Computed values

| crystal | space group | case | measured | method | remark | result |
|---|---|---|---|---|---|---|
| AlB2N2P | Cm | - | - | PBE+D3(BJ) | - | low-frequency dielectric constant 10 |
| hexagonal MnBi intermetallic | #194 | spins alternating (0001) planes | MnBi (low-temperature phase, NiAs type, P63/mmc): ordered moment = 4 μB (for Mn, 10 K, neutron diffraction) | RPBE | - | average DOS within approximately ±0.4 eV of the Fermi level 0.815 states/eV per atom; largest local spin magnetic moment μ_spin 3.647 μB |
| rhombohedral YFe₃ intermetallic | #166 | -0.75% uniaxial strain along [0001] | unstrained YFe3 (R-3m): ordered moment = 1.77 μB (polycrystal, for Fe, 2 K, mean over Fe sites) | DFT (PBEsol) | - | average DOS within approximately ±0.4 eV of the Fermi level 1.037 states/eV per atom; degree of spin polarisation around EF -11.31 %; largest local spin magnetic moment μ_spin 1.939 μB; E_strain 0.439 meV per atom; σ_uniaxial (tensile > 0) -1.509 GPa |
| tetragonal tin zinc sulfide (SnZnS₂) | #123 | - | - | WC | - | calculated bandgap energy 0.0 eV |
| rhombohedral iron cobalt silver silicide (Fe₂Co₄AgSi) | #166 | - | - | DFT (PBEsol) | - | magnetic moment per atom 1.2 μB/atom |
| rock-salt ScN | Fm-3m | -0.75% biaxial strain in the (001) plane | - | DFT (PBEsol) | - | E_strain 2.099 meV per atom; average in-plane stress (tensile positive) -3.834 GPa |
| tetragonal tin oxide (SnO₂) | #141 | on the lattice of TiO2 | - | DFT (PBE) | - | lowest optical phonon frequency at Γ (imaginary shown as negative) 93.92 cm-1 |
| tetragonal TaVRu₂ intermetallic | #123 | -0.75% biaxial strain in the (001) plane | - | DFT-LDA | - | average DOS within approximately ±0.2 eV of the Fermi level 0.931 states/eV per atom; average vF 3.634 10⁵ m/s |
| hexagonal tungsten molybdenum sulfide (WMoS₄) | #187 | +1.2% uniaxial strain along [0001] | - | optB88-vdW | - | volume 19 Å^3/atom |
| δ2-MoN | - | -0.5% biaxial strain in the (0001) plane | - | PET-OMAD-S (machine-learned potential) | - | E_strain 0.896 meV per atom; average in-plane stress (tensile positive) -2.961 GPa |
| rhombohedral Ga₇P₄As₃ | #146 | - | - | DFT (PBEsol) | - | transverse elastic wave velocity in the polycrystal 3.223 km s⁻¹; Debye temperature from elastic constants 384.9 K |
| AgCu | P3m1 | -2.25% biaxial strain in the (11-20) plane | - | r2SCAN meta-GGA | - | (112̄0) out-of-plane strain 2.876 % |
| SiS2 | P6222 | - | SiS2 (I-42d): volume = 21.34 Å³/atom (diffraction) | DFT (PBEsol) | - | volume 26 Å^3/atom |
| cubic CsRbLiInCl₆ | #216 | - | - | DFT (PBEsol) | - | CBM effective mass 0.48 m_0 |
| TiAl2 | Cmmm | -2.4% biaxial strain in the (001) plane | unstrained TiAl2 (Cmmm): volume = 16.09 Å³/atom (diffraction) | DFT (PBEsol) | - | volume 15 Å^3/atom |
| orthorhombic strontium hafnium titanium oxide (Sr₂HfTiO₆) | #25 | +1% uniaxial strain along [010] | - | DFT (PBEsol) | - | volume 13 Å^3/atom |
| rhombohedral CsGeBr₃ | #160 | on the lattice of CsGeCl3 | - | r2SCAN meta-GGA | - | directional harmonic mean hole mass ⟨1/mh*⟩⁻¹ 0.034 m_0 |
| orthorhombic chromium cobalt bromide (CrCoBr₄) | #65 | at 2 GPa | - | DFT-LDA | - | calculated bandgap energy 0.0 eV |
| clinoenstatite-type MgGeO₃ | - | at 4.5 GPa | - | DFT (PBE) | - | distance from Mg to its farthest first-shell neighbor 2.168 angstrom; ΔV/V0 -3.673 % |
| monoclinic cesium tin selenide (Cs₂SnSe₃) | #12 | - | - | MS2 | - | formation enthalpy -1.0 eV per atom |
| cubic Ca₆N₂SbAs | #225 | +2.4% biaxial strain in the (110) plane, other dimensions held | - | DFT (PBE) | - | calculated Eg^dir 0.551 eV |
| orthorhombic zirconium vanadium oxide (ZrVO₄) | #52 | - | - | PBE+U | - | volume 11 Å^3/atom |
| monoclinic ZrNbNi₂ intermetallic | #6 | -3.6% uniaxial strain along [010] | - | r2SCAN meta-GGA | - | lattice parameter a 3.260 angstrom; b-axis lattice constant 3.829 angstrom; lattice constant c 5.194 angstrom; calculated density 8.133 g cm⁻³; average distance from each atom to its closest neighbor 2.533 angstrom; d_min(Nb–first shell) 2.573 angstrom |
| hexagonal La2O3 | P-3m1 | +0.75% biaxial strain in the (0001) plane | unstrained La2O3 (Ia-3): volume = 18.62 Å³/atom (diffraction) | PBE+D3(BJ) | - | volume 17 Å^3/atom |
| rhombohedral zinc tin chloride (ZnSnCl₆) | #148 | - | - | WC | doubtful | directional harmonic mean hole mass ⟨1/mh*⟩⁻¹ 1.039 m_0 |
| Ga2SeS | - | sheet | - | DFT-LDA | - | lowest optical phonon frequency at Γ (imaginary shown as negative) 60.39 cm-1 |
| tetragonal ZrO₂ | - | +3% uniaxial strain along [110], other dimensions held | - | DFT (PBEsol) | - | E_strain 13.36 meV per atom; σ_uniaxial (tensile > 0) 13.11 GPa |
| YAl2Si2 | P-3m1 | +2.4% uniaxial strain along [1-100] | - | LAK | - | average DOS within approximately ±0.2 eV of the Fermi level 0.289 states/eV per atom |
| LuTiTeO6 | P312 | - | - | DFT (PBE) | - | calculated density 6.525 g cm⁻³; average distance from each atom to its closest neighbor 2.029 angstrom; lattice parameter a 5.262 angstrom; lattice constant c 4.738 angstrom; ⟨dNN⟩ (Te site, 6-fold coordination) 2.047 angstrom |
| Ba3ZrTi2O9 | Cmm2 | +1.6% biaxial strain in the (100) plane, other dimensions held | - | r2SCAN meta-GGA | - | average distance from each atom to its closest neighbor 2.130 angstrom; d_min(Zr–first shell) 2.093 angstrom; distance from Zr to its farthest first-shell neighbor 2.144 angstrom |
| monoclinic TiSn₃S₄Se₄ | #12 | -1.2% uniaxial strain along [001] | - | r2SCAN meta-GGA | - | volume 25 Å^3/atom |
| monoclinic HfSi₃O₈ | #12 | - | - | rSCAN | - | volume 9 Å^3/atom |